Computed values

Calculations on Ru3Ta in Imm2 with r2SCAN yield a Ta 5d PDOS per atom integrated over occupied states of 3.8, a band center ε_5d − EF of occupied Ta states of -2.98 eV, a Ru 4d PDOS per atom integrated over occupied states of 7.2 and a band center ε_4d − EF of occupied Ru states of -2.83 eV.

With r2SCAN, we obtain for Bi2Ca2BaO7 in I4/mmm a CIELAB lightness L* of 37, a CIE 1976 a* coordinate of -2, a CIELAB yellow-blue coordinate b* of -10 and a chroma C* of 10.

Calculations on Ba6O5Se in C2/m with r2SCAN yield a shortest Ba–O bond length of 2.61 Å and a shortest Ba–Se bond length of 3.12 Å.

With r2SCAN, we obtain for Sc4Ni2CuAg in R-3m a plasma energy ħω_p of 5.20 eV, a r.m.s. Fermi speed of 4.96 ×10⁵ m/s, a ρ0λ product of 9.39 ×10⁻¹⁶ Ω m², a lowest free-carrier plasma energy of 5.17 eV, a maximum Drude plasma frequency of 5.25 eV and a ρλ along the most favorable axis of 9.35 ×10⁻¹⁶ Ω m².

Calculations on CuWTa2 in P4/mmm with r2SCAN yield a Ta 5d PDOS per atom integrated over occupied states of 4.0, a band center ε_5d − EF of occupied Ta states of -2.42 eV, a W 5d PDOS per atom integrated over occupied states of 5.1, a band center ε_5d − EF of occupied W states of -2.36 eV, a Cu 3d PDOS per atom integrated over occupied states of 9.6 and a band center ε_3d − EF of occupied Cu states of -3.46 eV.

Calculations on MoFr2Br6 in Fm-3m with r2SCAN+U+rVV10 yield a heat of formation of -1.36 eV/atom.

With r2SCAN+SOC, we obtain for CsLiB2Cl8 in R-3 a SOC-induced valence-band spin splitting of 0.00 meV, a spin-splitting coefficient αVB of 0.00 eV Å, a conduction-band spin splitting of 0.00 meV and a k-linear conduction-band spin-splitting coefficient of 0.00 eV Å.

With r2SCAN+rVV10, we obtain for IrBa8O2 in C2/m a maximum ρλ over the transport axes of 131 ×10⁻¹⁶ Ω m² and a charge-current spin polarization Pj of -1 %.

With r2SCAN, we obtain for PdNiLa2Ge2 in P-6m2 a La 5d PDOS per atom integrated over occupied states of 2.0, a band center ε_5d − EF of occupied La states of -2.17 eV, a La 4f PDOS per atom integrated over occupied states of 0.2, a band center ε_4f − EF of occupied La states of -1.35 eV, a Ni 3d PDOS per atom integrated over occupied states of 8.9 and a band center ε_3d − EF of occupied Ni states of -1.52 eV.

With r2SCAN+rVV10, we obtain for ReOF2 in C2/m a V/N of 13.6 Å^3/atom.

With r2SCAN+U+rVV10 shifted to the HSE06 gap, we obtain for Li6TiI8 in R-3m a long-wavelength refractive index of 2.03, an ion-clamped dielectric constant of 4.11, a refractive index at 589 nm of 2.09, a reciprocal dispersive power of 24, a lowest photon energy with direct absorption coefficient α_dir ≥ 1 μm⁻¹ of 4.07 eV and a theoretical offset of the absorption onset above the band gap of 1.32 eV.

With r2SCAN, we obtain for K2Cs2B10O17 in C2/c a heat of formation of -2.58 eV/atom.

With r2SCAN, we obtain for Ag3CdF6 in P21/c a shortest Ag–F bond length of 2.12 Å and a shortest Cd–F bond length of 2.18 Å.

With r2SCAN, we obtain for Sc4AsS2 in Cmcm a density of states at the Fermi energy of 0.54 per eV per atom.

With r2SCAN, we obtain for ThSe in Pm-3m (remark: metallic, and in good metals electrons carry most of the heat) a bulk modulus divided by modulus of rigidity of 1.86, a longitudinal wave speed cL of 4.05 km s⁻¹, a speed of sound (transverse waves) of 2.27 km s⁻¹, a Debye velocity of 2.52 km s⁻¹, a Debye temperature θD of 258 K and a minimum lattice thermal conductivity of 0.56 W/(m·K).

Calculations on Ga9Co2La in P6/mmm with r2SCAN yield a plasma energy ħω_p of 2.15 eV, a r.m.s. Fermi speed of 3.13 ×10⁵ m/s, a ρ0λ product of 40.0 ×10⁻¹⁶ Ω m², a lowest free-carrier plasma energy of 2.05 eV, a maximum Drude plasma frequency of 2.19 eV and a ρλ along the most favorable axis of 38.3 ×10⁻¹⁶ Ω m².

Calculations on PdFrH in Cmcm with r2SCAN+rVV10 shifted to the HSE06 gap yield a refractive index at 589 nm for light polarized along a of 2.59, a refractive index along the b axis at 589 nm of 2.59 and an index of refraction along c at a wavelength of 589 nm of 3.21.

Calculations on NbLiSeS in P-3m1 with r2SCAN yield a Nb 4d PDOS per atom integrated over occupied states of 4.2, a DOS-weighted average of E − E_VBM over occupied Nb 4d states of -3.37 eV, a Se 4p PDOS per atom integrated over occupied states of 4.6, a DOS-weighted average of E − E_VBM over occupied Se 4p states of -4.36 eV, a S 3p PDOS per atom integrated over occupied states of 4.7 and a DOS-weighted average of E − E_VBM over occupied S 3p states of -4.58 eV.

Calculations on monoclinic YbO2H with r2SCAN yield a largest sphere-integrated spin magnetisation of 0.93 Bohr magnetons.

Calculations on Zn3CuPt2 in P-3m1 with r2SCAN yield an abs. cross section per particle volume (small sphere in water, 400–700 nm) of 31 μm²/μm³ and an abs. cross section per particle volume (small sphere in water, 700–1350 nm) of 1.8 μm²/μm³.

Calculations on SnNi5S in P4/mmm with r2SCAN yield a total spin magnetic moment with spin-orbit coupling of 0.56 μB per formula unit.

Calculations on CoNb3B7 in Cmcm with r2SCAN yield an ε1 at 633 nm of -5.3 and an imaginary part of the relative permittivity at 633 nm of 26.

Calculations on NpCuLi4O6 in C2 with r2SCAN shifted to the HSE06 gap yield a long-wavelength refractive index of 2.05, an ion-clamped dielectric constant of 4.22, a refractive index at 589 nm of 2.12, a long-wavelength Δn of 0.165, a birefringence at a wavelength of 589 nm of 0.190 and a reciprocal dispersive power of 20.

Calculations on Ga4NiSm in Cmcm with r2SCAN yield a reflectance at 450 nm of 59 %, a reflectance at 550 nm of 58 %, a reflectance at 633 nm of 61 % and a reflectance at 650 nm of 61 %.

With r2SCAN, we obtain for Al5Pt2Sr in Immm an imaginary part of the dielectric constant due to interband transitions at 0.5 eV of 35, an imaginary part of the dielectric constant due to interband transitions at 0.75 eV of 33, an imaginary part of the dielectric constant due to interband transitions at 1 eV of 32, an imaginary part of the dielectric constant due to interband transitions at 1.25 eV of 32, an imaginary part of the dielectric constant due to interband transitions at 1.5 eV of 28 and an imaginary part of the dielectric constant due to interband transitions at 2 eV of 15.

Calculations on VMgBr4 in P2/m with r2SCAN+SOC yield a magnetocrystalline anisotropy constant of 0.030 MJ/m³ and a magnetocrystalline anisotropy (MCA) of 0.030 meV per magnetic atom.

With r2SCAN, we obtain for GaCoFeNb in F-43m an elastic stiffness constant C11 of 277 GPa, an elastic stiffness constant C12 of 126 GPa and an elastic stiffness constant C44 of 121 GPa.

With r2SCAN, we obtain for ZnCuSc2 in P4/mmm an ε1 at 633 nm of -0.33 and an imaginary part of the relative permittivity at 633 nm of 11.

Calculations on Si2ON2 in Cmc2_1 with r2SCAN yield a G-modulus of 102 GPa, a Young modulus of 244 GPa, a Poisson's coefficient ν of 0.20, a mass density of 2.80 g/cm3, a bulk modulus of elasticity of 134 GPa and a universal elastic anisotropy (AU) of 0.60. In the lab, Si2ON2 (Cmc21) shows a shear modulus of 90.6 GPa (polycrystal, 100% dense, ultrasonic pulse-echo overlap and resonance), a Young's modulus of 216.5 GPa (polycrystal, 100% dense, ultrasonic pulse-echo overlap and resonance), a Poisson's ratio of 0.2 (ceramic, hot-pressed) and a density of 2.81 g/cm³ (orthorhombic, theoretical (full) density).

With r2SCAN+rVV10, we obtain for NaCa2ScCl8 in P2/m an average electron effective mass of 15.00 m_e.

Calculations on Zr2Te in Pnma with r2SCAN yield a Zr 4d PDOS per atom integrated over occupied states of 3.3, a band center ε_4d − EF of occupied Zr states of -1.91 eV, a Te 5s PDOS per atom integrated over occupied states of 1.6, a band center ε_5s − EF of occupied Te states of -13.11 eV, a Te 5p PDOS per atom integrated over occupied states of 4.2 and a band center ε_5p − EF of occupied Te states of -5.00 eV.

With r2SCAN, we obtain for Pt3CuZn6 in P21/m a density of states at the Fermi energy of 0.27 per eV per atom.